First-principles data

rhombohedral ordered KI$_{0.375}$Br$_{0.5}$Cl$_{0.125}$ (R$\bar{3}$m) / HSE06 hybrid DFT / calculated band gap: 5.08 eV
orthorhombic Zr$_{5}$TaRu$_{6}$ (Immm) / r2SCAN meta-GGA / permittivity at 633 nm (ε1): 5.6 / permittivity at 633 nm (ε2): 23
rhombohedral BiSb$_{3}$Te$_{6}$ (R3m) / GW (G0W0@r2SCAN) / calculated band gap: 0.56 eV; vs expt.: BiSb3Te6 (alloy, R-3m): band gap 0.17 eV (FTIR absorption edge)
rhombohedral Si$_{5}$O(PO$_{4}$)$_{6}$ (R$\bar{3}$) / r2SCAN meta-GGA / hole mass (in the ab plane): 7.8 m_e / hole mass (along c): 5.3 m_e
orthorhombic Cs$_{4}$NaAu$_{3}$ (Pmm2) / r2SCAN meta-GGA / interband ε2 (3 eV): 3.0 / interband ε2 (5 eV): 3.2
orthorhombic DySI (Pmmn) / r2SCAN+rVV10 / field gradient Vzz (S): -0.40 ×10²¹ V/m² / field gradient's asymmetry (S): 0.93 / quadrupole coupling size (S): 0.665 MHz / highest NQR line (S): 0.377 MHz / field gradient Vzz (I): -11.0 ×10²¹ V/m² / field gradient's asymmetry (I): 0.18
tetragonal LiNdTiO$_{4}$ (P4/nmm) / r2SCAN meta-GGA / quadrupole coupling size (Ti): 18.2 MHz / highest NQR line (Ti): 3.89 MHz
Ba5Si2N6 (P212121) / r2SCAN meta-GGA / electron effective mass: 1.00 electron masses
rhombohedral Na$_{3}$Sc$_{2}$(BO$_{3}$)$_{3}$ (R$\bar{3}$c) / r2SCAN meta-GGA / hole mass (in the ab plane): 1.9 m_e / hole mass (along c): 4.2 m_e
trigonal SrMg$_{2}$CrH$_{8}$ (P$\bar{3}$m1) / r2SCAN meta-GGA / colour CIELAB (L*): 43 / colour CIELAB (a*): -6 / colour CIELAB (b*): -4 / colour CIELAB (C*): 7
monoclinic Th(C$_{2}$O$_{4}$)$_{2}$·4H$_{2}$O (C2/c) / r2SCAN + spin-orbit coupling / valence spin splitting: 0.00 meV / valence spin splitting coefficient α: 0.00 eV Å / conduction spin splitting: 0.00 meV / conduction spin splitting coefficient α: 0.00 eV Å
lucabindiite (KAs$_{4}$O$_{6}$Cl) / r2SCAN+rVV10 / bulk modulus: 49 GPa
tetragonal Ca$_{2}$Ir$_{3}$PdGe$_{4}$ (P$\bar{4}$m2) / r2SCAN meta-GGA / mean Bader charge (Ca): 1.45 e / mean Bader charge (Ir): -1.19 e / mean Bader charge (Pd): -0.47 e / mean Bader charge (Ge): 0.29 e
FrCr5S8 (C2/m) / r2SCAN meta-GGA / distance to the next valence band of its spin: 0.07 eV
Mg3Ag6In2 (C2/m) / r2SCAN meta-GGA / nearest neighbours (Mg–Ag): 2.75 Å / nearest neighbours (Ag–In): 2.81 Å
hexagonal BaMg$_{3}$Zn$_{2}$ (P6/mmm) / r2SCAN meta-GGA / resistivity times mean free path along worst axis: 33.3 ×10⁻¹⁶ Ω m²